Computed values

Q: What does PBEsol give for Ni₃Al₄ (C2/m) (uniaxial strain ∥ [010]: +1%)?
A: The volume is 14.1 Å³/atom.

Task: estimate the PET-OMat-S+D3(BJ) (machine-learned potential) result for alpha-Si₃N₄ (P31c).
Answer: volume 10.5 Å³/atom
As measured, it has a volume of 10.49 Å³/atom (diffraction).

Q: What does PET-OMat-S (machine-learned potential) give for Sc₂O₃ (C2/m) (uniaxial strain ∥ [001]: -1.2%)?
A: The volume is 12.3 Å³/atom.
In experiments on unstrained Sc2O3 (Ia-3), the volume is 11.80 Å³/atom (diffraction).

Task: estimate the LDA result for Nb₂W₂Mo (C2/m) ((001) plane strained biaxially by -2%).
Answer: volume 15.7 Å³/atom

Task: estimate the PET-OMAD-S (machine-learned potential) result for 3R-CuInO₂ ((0001) plane strained biaxially by +0.75%).
Answer: volume 13.8 Å³/atom
Experiment gives unstrained CuInO2 (R-3m) a volume of 13.60 Å³/atom (diffraction).

Q: What does r2SCAN+rVV10 give for GeBi₃InTe₇ (P3m1) (under 1 GPa)?
A: The volume is 31.8 Å³/atom.

Task: estimate the PBEsol result for dhcp Al.
Answer: volume 16.2 Å³/atom
Experiment gives Al (Fm-3m) a volume of 16.41 Å³/atom (diffraction).

Q: What does PBE+D3(BJ) give for zinc-blende AlP (F4̄3m) ((110) plane strained biaxially by +2.4%)?
A: The volume is 20.9 Å³/atom.

Q: What does PET-OMat-S (machine-learned potential) give for ScAl₂B₂N₅ (R3m)?
A: The volume is 9.5 Å³/atom.

Q: What does PBEsol give for PbZnSSe (P3m1)?
A: The volume is 28.1 Å³/atom.

Q: What does r2SCAN give for LuOCl (P4/nmm) (remark: doubtful: it relaxed to a cell whose proportions differ from the given one's by over 8%)?
A: The volume is 17.3 Å³/atom.

Task: estimate the CHGNet 0.3.0 (machine-learned potential) result for In3AlNAs3 (P3m1).
Answer: volume 24.2 Å³/atom

Q: What does r2SCAN+rVV10 give for MoTi₂Se₆ (C2/m)?
A: The volume is 21.2 Å³/atom.

Q: What does PBE give for alpha-Sc?
A: The volume is 24.8 Å³/atom.
Experimentally, it has a volume of 24.81 Å³/atom (diffraction).

Task: estimate the LDA result for Ni₃TeP₃Cl₃ (R3) (uniaxial strain ∥ [0001]: +1.6%).
Answer: volume 19.6 Å³/atom

Task: estimate the rev-vdW-DF2 result for GeC (P6₃/mmc).
Answer: volume 16.3 Å³/atom

Q: What does PBE+D3(BJ) give for TaNbW₂S₈ (Pmm2)?
A: The volume is 18.0 Å³/atom.

Task: estimate the PBE result for AgCoNiAl3 (P3m1).
Answer: volume 13.4 Å³/atom

Q: What does PBEsol give for MnO₂ (I4₁/amd) (remark: not the ground state)?
A: The volume is 10.2 Å³/atom.
As measured, MnO2 (P42/mnm) has a volume of 9.21 Å³/atom (diffraction).

Task: estimate the RPBE result for ScZnInC2 (P-4m2).
Answer: volume 16.2 Å³/atom

Task: estimate the MACE-MPA-0 (machine-learned potential) result for CdHgS2 (P-4m2) (-2.25% biaxial strain in the (001) plane).
Answer: volume 26.4 Å³/atom

Q: What does LDA give for InGa₃N₄ (P3m1) ((0001) plane strained biaxially by -0.5%)?
A: The volume is 12.1 Å³/atom.

Q: What does PET-MAD-S 1.6 (machine-learned potential) give for CdHgZnTe₃ (P3m1)?
A: The volume is 33.0 Å³/atom.

Task: estimate the PBEsol result for cubic Laves phase LaAl2 (Fd-3m) (at 4.5 GPa).
Answer: volume 20.6 Å³/atom

Task: estimate the GFN1-xTB (tight binding) result for NbTi₃C₄ (Pmmm) ((001) plane strained biaxially by +2.4%).
Answer: volume 9.6 Å³/atom

Q: What does PBE give for Tb₅NiPb₃ (P6₃/mcm)?
A: The volume is 27.5 Å³/atom.

Task: estimate the PBEsol result for NbGaC2 (P-3m1).
Answer: volume 12.8 Å³/atom

Q: What does PBEsol give for baddeleyite-type HfO₂ ((100) plane strained biaxially by -1.5%)?
A: The volume is 11.1 Å³/atom.
In the lab, unstrained HfO2 (P21/c) shows a volume of 11.53 Å³/atom (diffraction).

Q: What does optB88-vdW give for hexagonal antiperovskite SbBa₃N?
A: The volume is 33.3 Å³/atom.

Q: What does PET-OMat-S (machine-learned potential) give for HfNbCr2Mo4 (P4/mmm)?
A: The volume is 15.5 Å³/atom.

Task: estimate the PBE+D3 result for Si₃P₄ (P6₃/m) (under 0.5 GPa).
Answer: volume 21.5 Å³/atom

Task: estimate the PET-OMat-S (machine-learned potential) result for Mn₂Co₄SnSb (R3̄m).
Answer: volume 13.5 Å³/atom